DFT results

At the r²SCAN level, ZnGa6La (space group P4/mmm) shows a phonon-limited resistivity at 300 K of 16.7 μΩ cm.
At the HSEsol level, Zr4GeC2S (space group P-6m2) shows a density of states within about 0.2 eV of the Fermi level of 0.294 states/eV per atom.
At the HSE06 level, Au5Fe (space group Cmmm) shows a density of states within about 0.2 eV of the Fermi level of 0.242 states/eV per atom, a spin polarisation near the Fermi level of -6.42 % and a largest spin moment on one atom of 3.685 μB.
According to PBEsol+D3(BJ), AlNaCs2Br6 (space group Fm-3m) has a calculated band gap of 2.52 eV.
At the r²SCAN level, Hf3ON (space group R3m) shows a calculated band gap of 0.00 eV.
At the HSE06 level, ZrCu4S4 (space group I-42m) shows a volume of 18.9 Å³/atom.
According to SevenNet-l3i5 (machine-learned potential), Dion–Jacobson phase Nb3Sr2CsO10 has a formation energy of -2.73 eV/atom.
At the r²SCAN level, LuBiO4 (space group C2/c) (on the lattice of ScBiO4) shows a lowest optical phonon at the zone centre (negative if imaginary) of 91.38 cm⁻¹.
According to SevenNet-0 (machine-learned potential), CaInAsO (space group P63mc) has a bulk modulus of 43 GPa.
At the rVV10 level, In2Se5S (space group P1) shows a mean electron effective mass of 0.32 m_e.
At the SCAN level, ordered Cd0.5Zn0.5Te (space group I-42d) (remark: doubtful: it includes the strain energy of another functional's geometry) shows a formation energy of -0.47 eV/atom.
At the SCAN+rVV10 level, TiP-type ZrAs (space group P63/mmc) (+1.8% shear strain between [11-20] and [0001]) shows a calculated band gap of 0.00 eV. In the lab, unstrained ZrAs (P63/mmc) shows a band gap of 0 eV (metallic, no gap).
According to r2SCAN+rVV10, Sn2TeSe6 (space group C2/m) has a lattice constant a of 16.66 Å, a lattice constant b of 3.867 Å, a lattice constant c of 7.734 Å, a density of 5.741 g/cm³, a mean distance to the nearest neighbour of 2.724 Å and a β of the conventional cell of 103.1 °.
According to PET-OMAD-S (machine-learned potential), δ-WN (space group P-6m2) has a volume of 10.1 Å³/atom. Measurements on it find a volume of 10.23 Å³/atom (diffraction).
According to SCAN+rVV10, Ga2At3 (space group I41/amd) (-0.75% biaxial strain in the (110) plane) has an energy relative to the unstrained cell of 0.800 meV/atom and a mean in-plane stress, positive in tension of -0.183 GPa.
At the r2SCAN+D3(BJ)-ATM level, MgB2Se3S (space group Cm) shows a hole mass (harmonic mean over directions) of 0.545 m_e.